SrZrV2O8 (C2/m)
functional: DFT-HSE06
computed bandgap: 4.51 eV

F3Hg2I (P3m1, no. 156)
functional: r2SCAN+D4
computed bandgap: 0.00 eV

Ag2SiAs2 (I-42d)
functional: HSE06 with spin-orbit coupling
computed bandgap: 0.55 eV

O2SSc2 (P-3m1, no. 164)
functional: DFT-HSE06
computed bandgap: 3.19 eV

BrCs2F4Lu (P4/mmm, no. 123)
functional: DFT-HSE06
computed bandgap: 5.13 eV

INZr (Ama2, no. 40)
functional: DFT-HSE06
computed bandgap: 2.34 eV

CdPd2Sr2 (Immm, no. 71)
functional: r2SCAN+rVV10
computed bandgap: 0.00 eV

Ba2H6Ni (Fm-3m, no. 225)
functional: DFT (LDA)
computed bandgap: 0.00 eV

InZr3 (I4/mmm, no. 139)
functional: DFT-r2SCAN
computed bandgap: 0.00 eV

ordered CoSb0.5As0.5 (P-6m2, no. 187)
functional: DFT-r2SCAN
computed bandgap: 0.00 eV

HfZrSiBr2 (P3m1)
functional: r2SCAN+rVV10
computed bandgap: 0.00 eV

BrCsORb2 (P4/mmm, no. 123)
functional: GW (G0W0 from r2SCAN)
computed bandgap: 2.10 eV

AgCl6ScTl2 (C2/m, no. 12)
functional: DD-RSH-CAM with spin-orbit coupling
computed bandgap: 5.67 eV

Cs2SnSb2 (Ibam)
functional: DFT-HSE06
computed bandgap: 1.21 eV

Cs2LiO4V (Cmc21, no. 36)
functional: r2SCAN+rVV10
computed bandgap: 4.41 eV
measured: band gap 3.7 eV (orthorhombic Cmc21, powder, UV-vis-NIR diffuse reflectance)

Br4K2Pt (P4/mmm, no. 123)
functional: DFT-r2SCAN
computed bandgap: 1.74 eV

Br2ClCs (Pnma, no. 62)
functional: DD-r2SCANH with spin-orbit coupling
computed bandgap: 4.71 eV

ISbTe (C2/m, no. 12)
functional: DFT-HSE06
computed bandgap: 1.19 eV
measured: ISbTe (phase not stated): optical gap 1.28 eV (in the basal plane, light polarised E perpendicular to c)

AgS2Sc (P3m1, no. 156)
functional: DD-r2SCANH with spin-orbit coupling
computed bandgap: 2.66 eV

BaBiPt (P-6m2, no. 187)
functional: r2SCAN+rVV10
computed bandgap: 0.00 eV

AgO3P (P212121, no. 19)
functional: DFT-HSE06
computed bandgap: 4.02 eV

K2Ni3Te4 (Fmmm)
functional: DFT-HSE06
computed bandgap: 0.92 eV

Tl3SbS3 (R3m)
functional: DFT-HSE06
computed bandgap: 1.02 eV
measured: band gap 1.48 eV (direct)

CdCl3Rb4Sb (Pmn21, no. 31)
functional: DFT-HSE06
computed bandgap: 1.03 eV